1. AsHfP₂Ta₂ (space group Amm2): r²SCAN+SOC density of states within about 0.2 eV of the Fermi level 0.588 states/eV per atom
2. Ca₂O₆RuZn (space group I4/m), keeping the Sr₂RuZnO₆ lattice: PBEsol density of states within about 0.2 eV of the Fermi level 0.416 states/eV per atom, spin polarisation near the Fermi level 96.32 %, largest spin moment on one atom 1.098 μB
3. In₃Ni₂Sr (space group P6/mmm): r2SCAN density of states within about 0.2 eV of the Fermi level 0.660 states/eV per atom, Drude plasma energy (mean over directions) 5.236 eV, Drude plasma energy (in the basal plane) 4.780 eV, Drude plasma energy (along c) 6.046 eV, resistivity times mean free path, ρλ (mean over directions) 11.29 10⁻¹⁶ Ω m², resistivity times mean free path, ρλ (in the basal plane) 12.24 10⁻¹⁶ Ω m²
4. AgAlGaNi (space group F-43m): r²SCAN+rVV10 density of states within about 0.2 eV of the Fermi level 0.231 states/eV per atom, mean Fermi velocity 11.02 10⁵ m/s
5. BaCdSn (space group P6₃/mmc): WC density of states within about 0.2 eV of the Fermi level 0.136 states/eV per atom
6. NSbV₂ (space group P6₃/mmc), keeping the V₂NAs lattice: LDA density of states within about 0.2 eV of the Fermi level 0.945 states/eV per atom
7. Co₃CuNi₂ (space group P4/mmm), keeping the PtNi₂Co₃ lattice: LDA density of states within about 0.2 eV of the Fermi level 1.375 states/eV per atom, spin polarisation near the Fermi level -77.18 %, largest spin moment on one atom 1.688 μB
8. Cu₂MoNi (space group P4mm): r2SCAN density of states within about 0.2 eV of the Fermi level 0.663 states/eV per atom, mean Fermi velocity 3.725 10⁵ m/s
9. C₄MoTi₂V (space group R3m): BEEF-vdW density of states within about 0.2 eV of the Fermi level 0.481 states/eV per atom
10. manganese mononitride (MnN) (space group P-62m): r2SCAN density of states within about 0.2 eV of the Fermi level 0.651 states/eV per atom, spin polarisation near the Fermi level -19.29 %, largest spin moment on one atom 3.067 μB [lab value: MnN (theta-MnN, tetragonally distorted NaCl type, I4/mmm): ordered moment = 3.3 μB (for Mn, 300 K, neutron powder diffraction)]
11. AgCuGa2 (space group I4/mmm): r2SCAN density of states within about 0.2 eV of the Fermi level 0.309 states/eV per atom, mean Fermi velocity 11.05 10⁵ m/s, Drude plasma energy (mean over directions) 9.341 eV, Drude plasma energy (in the basal plane) 9.652 eV, Drude plasma energy (along c) 8.686 eV, resistivity times mean free path, ρλ (mean over directions) 7.324 10⁻¹⁶ Ω m²
12. Ni8SnGe (space group C2/m), on the lattice of Pd8SnGe: rVV10 density of states within about 0.2 eV of the Fermi level 1.687 states/eV per atom, spin polarisation near the Fermi level -38.87 %, largest spin moment on one atom 0.298 μB
13. Y2Au2Al (space group Cmmm): HSE06 density of states within about 0.2 eV of the Fermi level 0.469 states/eV per atom
14. NPdV₂ (space group P6₃/mmc), keeping the Ti₂PdN lattice: mBEEF density of states within about 0.2 eV of the Fermi level 0.715 states/eV per atom
15. SnGeTe (space group P4/nmm): PBEsol+SOC density of states within about 0.2 eV of the Fermi level 0.414 states/eV per atom
16. AlB₄Mg (space group Immm): WC density of states within about 0.2 eV of the Fermi level 0.132 states/eV per atom
17. Ta2WMoC4 (space group P3m1), on the lattice of Ta2WMoN4: SCAN density of states within about 0.2 eV of the Fermi level 0.566 states/eV per atom
18. TiGaSi (space group Cmcm), +1.6% uniaxial strain along [010], other dimensions held: r²SCAN+SOC density of states within about 0.2 eV of the Fermi level 0.495 states/eV per atom, energy relative to the unstrained cell 2.114 meV/atom, uniaxial stress, positive in tension 2.824 GPa
19. AgIn2 (space group P4/mmm): AM05 density of states within about 0.2 eV of the Fermi level 0.327 states/eV per atom
20. In₂Mg₃ (space group P-3m1): LDA (remark: doubtful) density of states within about 0.2 eV of the Fermi level 0.385 states/eV per atom
21. L12 trititanium aluminide (space group Pm-3m): PBEsol density of states within about 0.2 eV of the Fermi level 0.946 states/eV per atom, mean Fermi velocity 2.331 10⁵ m/s, shear modulus (Hill average) 71.41 GPa, Young's modulus (Hill average) 178.8 GPa, energy relative to the P63/mmc structure 13.75 meV/atom, Poisson's ratio (Hill average) 0.252 [lab value: Ti3Al (P63/mmc): shear modulus = 59 GPa, Young's modulus = 151 GPa, Poisson's ratio = 0.31 (polycrystal, 298 K)]
22. AuGeSc (space group P6₃mc): HSE06 density of states within about 0.2 eV of the Fermi level 0.218 states/eV per atom
23. NbSi₂Ta₂Zr (space group Fmm2), keeping the HfZrTa₂Si₂ lattice: vdW-DF-cx density of states within about 0.2 eV of the Fermi level 0.650 states/eV per atom
24. Al₄SrY (space group F-43m), -1% biaxial strain parallel to (110): LDA density of states within about 0.2 eV of the Fermi level 0.559 states/eV per atom, energy relative to the unstrained cell 1.983 meV/atom, mean in-plane stress, positive in tension -1.653 GPa
25. InLuOY₂ (space group P4/mmm): HSE06 density of states within about 0.2 eV of the Fermi level 0.560 states/eV per atom
26. WPt2 (space group Immm), at 12 GPa: PBEsol density of states within about 0.2 eV of the Fermi level 0.524 states/eV per atom, mean Fermi velocity 5.965 10⁵ m/s
27. RhVZn (space group P4/nmm), -3% biaxial strain parallel to (001): r2SCAN (remark: doubtful: the average over energy may be far from the value at the Fermi level itself, and can even change the other way) density of states within about 0.2 eV of the Fermi level 0.636 states/eV per atom
28. FePdPt₂ (space group P4/mmm), uniaxial strain ∥ [110]: +1.5%: r2SCAN density of states within about 0.2 eV of the Fermi level 0.654 states/eV per atom, mean Fermi velocity 3.925 10⁵ m/s, largest spin moment on one atom 3.572 μB, energy relative to the unstrained cell 2.309 meV/atom, uniaxial stress, positive in tension 3.237 GPa
29. AlCuPtRu (space group F-43m): N12 density of states within about 0.2 eV of the Fermi level 0.879 states/eV per atom, mean Fermi velocity 3.538 10⁵ m/s, shear modulus (Hill average) 82.93 GPa, Young's modulus (Hill average) 219.7 GPa, elastic constant C11 278.4 GPa, elastic constant C12 173.3 GPa
30. WSi2C3 (space group P3m1): LDA density of states within about 0.2 eV of the Fermi level 0.258 states/eV per atom
31. Nb₂Ta (space group C2/m), uniaxial strain ∥ [100]: +1%: r2SCAN density of states within about 0.2 eV of the Fermi level 1.395 states/eV per atom, mean Fermi velocity 4.785 10⁵ m/s
32. NbMn4Cd (space group F-43m), on the lattice of NbMn4In: WC density of states within about 0.2 eV of the Fermi level 1.277 states/eV per atom, spin polarisation near the Fermi level -8.95 %, largest spin moment on one atom 2.333 μB